Simulation summary

cubic LaCu3Mn4O12 (Im-3) by GGA-PBE -> max. atomic moment 2.51 μB, magnetic polarization J 0.59 T, magnitude of the spin polarization at the Fermi level 98 %, energetic preference for ferromagnetism over the lowest-lying alternative ordering 68 meV per magnetic atom
monoclinic VO2 (Cm) by r2SCAN+U -> max. atomic moment 0.97 μB, magnetic polarization J 0.40 T, energetic preference for ferromagnetism over the lowest-lying alternative ordering 32 meV per magnetic atom
rhombohedral NiAl2GeO6 (R3) by r²SCAN -> max. atomic moment 1.63 μB, energetic preference for ferromagnetism over the lowest-lying alternative ordering -1 meV per magnetic atom
orthorhombic Sr3LaMnCrO8 (Amm2) by r2SCAN+U -> max. atomic moment 2.51 μB, magnetic polarization J 0.00 T, energetic preference for ferromagnetism over the lowest-lying alternative ordering -89 meV per magnetic atom
rhombohedral Li5Fe3S7 (R3) by r2SCAN+rVV10 -> max. atomic moment 3.47 μB, magnetic polarization J 0.00 T, energetic preference for ferromagnetism over the lowest-lying alternative ordering -425 meV per magnetic atom
GaV3O6 (P1) by r2SCAN+U+rVV10 -> max. atomic moment 1.50 μB, magnetic polarization J 0.00 T, energetic preference for ferromagnetism over the lowest-lying alternative ordering -9 meV per magnetic atom
tetragonal Rb2CoCl4F2 (I4/mmm) by r2SCAN+rVV10 (remark: the magnetic order is undecided) -> max. atomic moment 0.92 μB, magnetic polarization J 0.00 T
orthorhombic NbMoF8 (Cmmm) by r²SCAN -> max. atomic moment 1.44 μB, magnetic polarization J 0.00 T, energetic preference for ferromagnetism over the lowest-lying alternative ordering -4 meV per magnetic atom
orthorhombic PrFe2SiC (Cmcm) by GGA-PBE (remark: 4f moments left out) -> max. atomic moment 0.79 μB, magnetic polarization J 0.00 T, magnitude of the spin polarization at the Fermi level 0.0 %, energetic preference for ferromagnetism over the lowest-lying alternative ordering -7 meV per magnetic atom
orthorhombic Na3Fe2N4 (Pnma) by r²SCAN -> max. atomic moment 1.79 μB, magnetic polarization J 0.00 T, magnitude of the spin polarization at the Fermi level 0.0 %, energetic preference for ferromagnetism over the lowest-lying alternative ordering -152 meV per magnetic atom
EuFeC2 (Amm2) by r²SCAN -> max. atomic moment 6.65 μB, magnetic polarization J 1.07 T, magnitude of the spin polarization at the Fermi level 71 %, energetic preference for ferromagnetism over the lowest-lying alternative ordering -132.4 meV per magnetic atom
cubic Rb2UHfSe6 (Fm-3m) by r2SCAN+rVV10 -> max. atomic moment 1.26 μB, magnetic polarization J 0.00 T, magnitude of the spin polarization at the Fermi level 0.0 %, energetic preference for ferromagnetism over the lowest-lying alternative ordering -7 meV per magnetic atom
CePdGe2 (Cmcm) by r²SCAN -> max. atomic moment 0.98 μB, magnetic polarization J 0.00 T, magnitude of the spin polarization at the Fermi level 0.0 %, energetic preference for ferromagnetism over the lowest-lying alternative ordering -4 meV per magnetic atom
rhombohedral SrCa3MnO5 (R3m) by r2SCAN+U -> max. atomic moment 4.35 μB, magnetic polarization J 0.00 T, energetic preference for ferromagnetism over the lowest-lying alternative ordering -1 meV per magnetic atom
ilmenite-type NiMnO3 by r²SCAN -> max. atomic moment 2.42 μB, magnetic polarization J 0.25 T, energetic preference for ferromagnetism over the lowest-lying alternative ordering -116 meV per magnetic atom [lab value: ordered moment = 2.2 μB (for Mn, neutron diffraction), saturation magnetisation = 0.126 T (ilmenite, 298 K)]
FeB2O4 (I-42d) by r2SCAN+U (remark: the magnetic order is undecided) -> max. atomic moment 3.49 μB, magnetic polarization J 0.24 T, energetic preference for ferromagnetism over the lowest-lying alternative ordering -2 meV per magnetic atom
tetragonal TaVO4 (I4_1md) by r2SCAN+U -> max. atomic moment 1.54 μB, magnetic polarization J 0.35 T, energetic preference for ferromagnetism over the lowest-lying alternative ordering 6 meV per magnetic atom
cubic Gd4Mg5Ag7 (P-43m) by GGA-PBE -> max. atomic moment 7.04 μB, magnetic polarization J 0.97 T, magnitude of the spin polarization at the Fermi level 15 %, energetic preference for ferromagnetism over the lowest-lying alternative ordering 2 meV per magnetic atom
LiFeS2 (Pna21) by r2SCAN+rVV10 -> max. atomic moment 3.44 μB, magnetic polarization J 0.00 T, energetic preference for ferromagnetism over the lowest-lying alternative ordering -489.5 meV per magnetic atom
monoclinic CoHfF6 (P2_1/c) by r2SCAN+U -> max. atomic moment 2.66 μB, magnetic polarization J 0.00 T, energetic preference for ferromagnetism over the lowest-lying alternative ordering -1 meV per magnetic atom
tetragonal GdPd5PtBi (P4/mmm) by r²SCAN -> max. atomic moment 7.01 μB, magnetic polarization J 0.00 T, magnitude of the spin polarization at the Fermi level 0.0 %, energetic preference for ferromagnetism over the lowest-lying alternative ordering -2 meV per magnetic atom
orthorhombic BaMnSb2 (Imm2) by r2SCAN+rVV10 -> max. atomic moment 4.18 μB, magnetic polarization J 0.00 T, energetic preference for ferromagnetism over the lowest-lying alternative ordering -316 meV per magnetic atom [lab value: BaMnSb2 (I4/mmm): ordered moment = 3.95 μB (for Mn, at 4 K, by neutron diffraction, on a single crystal)]
hexagonal TaWNi3Ir3 (P-6m2) by r²SCAN -> max. atomic moment 0.20 μB, magnetic polarization J 0.09 T, magnitude of the spin polarization at the Fermi level 9 %, energetic preference for ferromagnetism over the lowest-lying alternative ordering 1 meV per magnetic atom
orthorhombic CaFe2S4 (Pmna) by r²SCAN -> max. atomic moment 3.28 μB, magnetic polarization J 0.00 T, energetic preference for ferromagnetism over the lowest-lying alternative ordering -474.1 meV per magnetic atom
triclinic Cs5MnO4 (P-1) by r²SCAN -> max. atomic moment 2.98 μB, magnetic polarization J 0.00 T, energetic preference for ferromagnetism over the lowest-lying alternative ordering -44.1 meV per magnetic atom
NiAs-type MnSe (P6_3/mmc) by r2SCANh -> max. atomic moment 4.44 μB, magnetic polarization J 0.00 T, energetic preference for ferromagnetism over the lowest-lying alternative ordering -132 meV per magnetic atom
cubic Mn3OsN (Pm-3m) by r²SCAN -> max. atomic moment 2.95 μB, magnetic polarization J 0.00 T, magnitude of the spin polarization at the Fermi level 0.0 %, energetic preference for ferromagnetism over the lowest-lying alternative ordering -212.3 meV per magnetic atom
monoclinic Mn2O3(OH) (P2_1) by r2SCAN+U -> max. atomic moment 3.20 μB, magnetic polarization J 1.33 T, magnitude of the spin polarization at the Fermi level 100 %, energetic preference for ferromagnetism over the lowest-lying alternative ordering 43 meV per magnetic atom
triclinic Ba8Co8O23 (P1) by r2SCAN+U -> max. atomic moment 2.89 μB, magnetic polarization J 0.00 T, energetic preference for ferromagnetism over the lowest-lying alternative ordering -29 meV per magnetic atom
monoclinic CaGdAgS3 (C2/c) by r2SCAN+rVV10 -> max. atomic moment 6.95 μB, magnetic polarization J 0.00 T, energetic preference for ferromagnetism over the lowest-lying alternative ordering -2 meV per magnetic atom
rhombohedral Ni2ScRuO6 (R3) by r2SCAN+U -> max. atomic moment 1.66 μB, energetic preference for ferromagnetism over the lowest-lying alternative ordering -83 meV per magnetic atom
rhombohedral MnInO3 (R3) by r2SCAN+U -> max. atomic moment 4.16 μB, magnetic polarization J 0.81 T, energetic preference for ferromagnetism over the lowest-lying alternative ordering 4 meV per magnetic atom [lab value: MnInO3 (hexagonal manganite, P63cm): ordered moment = 3.25 μB (for Mn, 1.5 K, neutron powder diffraction)]